With DFT (PBEsol), we obtain for KFeF₃ (potassium trifluoroferrate(II)) (#123) a density of electronic states g(E) within roughly 0.4 eV on either side of the Fermi level of 0.660 states/eV per atom and a maximum site-projected spin moment of 3.354 μ_B. Experimentally, KFeF3 (Pm-3m) has an ordered moment of 4.42 μB (for Fe).
Calculations on Co3NiSi8 (Pm-3m) with LAK yield a density of electronic states g(E) within roughly 0.4 eV on either side of the Fermi level of 0.279 states/eV per atom.
With DFT (LDA), we obtain for Zn6B2C3O3 (Pmm2) (at 6 GPa) a density of electronic states g(E) within roughly 0.4 eV on either side of the Fermi level of 0.190 states/eV per atom.
Calculations on La₂NiAl₈ (#123) (+3.38% shear strain between [001] and [110]) with MS2 yield a density of electronic states g(E) within roughly 0.4 eV on either side of the Fermi level of 0.376 states/eV per atom.
With DFT (PBE), we obtain for Ru₃AuAlB₇ (#6) a density of electronic states g(E) within roughly 0.4 eV on either side of the Fermi level of 0.274 states/eV per atom.
Calculations on 4Hb-tantalum disulphide (on the lattice of TaSe2) with DFT (PBEsol) yield a density of electronic states g(E) within roughly 0.4 eV on either side of the Fermi level of 0.558 states/eV per atom.
Calculations on Pt₂Hg₂O₇ (#227) with DFT (PBE) (remark: doubtful: the average over energy may be far from the value at the Fermi level itself, and can even change the other way) yield a density of electronic states g(E) within roughly 0.4 eV on either side of the Fermi level of 0.493 states/eV per atom.
With PBE+D3(BJ), we obtain for ordered NbS₁.₅Se₀.₂₅Te₀.₂₅ (#156) (on the lattice of Mo4S6SeTe) (remark: doubtful) a density of electronic states g(E) within roughly 0.4 eV on either side of the Fermi level of 0.722 states/eV per atom.